We ran PBE on HfSnO4 (space group P2/c, monoclinic) and found that its theoretical energy gap is 2.72 eV.
We ran HSEsol on MgZn2O3 (space group P-3m1) (at 6 GPa) and found that its theoretical energy gap is 3.61 eV. Measurements on MgZn2O3 (alloy, P63mc) find a band gap of 3.99 eV (film, optical transmission).
When In3Ag5O4 (space group C2/m) is calculated with r2SCAN (remark: doubtful: it relaxed to a cell whose proportions differ from the given one's by over 8%), the theoretical energy gap is 0.00 eV.
When Ba2ZrSnO6 (space group P4/mmm, tetragonal) ((110) biaxial strain, ε = -1.2%) is calculated with HSE06@PBE, the theoretical energy gap is 5.38 eV. When unstrained BaZr0.5Sn0.5O3 (alloy, Pm-3m) is measured, the band gap is 4.2 eV (UV-vis diffuse reflectance at room temperature).
When L10 MnPd is calculated with WC, the theoretical energy gap is 0.00 eV.
When InScN2 (space group P3m1, trigonal) is calculated with PBE0, the theoretical energy gap is 3.13 eV.
We ran r2SCAN on TiO2 (titanium dioxide) (space group P4_2/nmc, tetragonal) (cell parameters taken from HfO2) and found that its theoretical energy gap is 2.12 eV. As measured, unstrained TiO2 (phase not stated) has a band gap of 3.2 eV (bulk).
When In3GaP4 (space group Cm, monoclinic) ((100) biaxial strain, ε = +1%) is calculated with HSE06@PBE, the theoretical energy gap is 1.07 eV. In the lab, In0.75Ga0.25P (P63mc) shows a band gap of 1.6 eV (nanostructure, 10 K, photoluminescence assigned to band-to-band emission).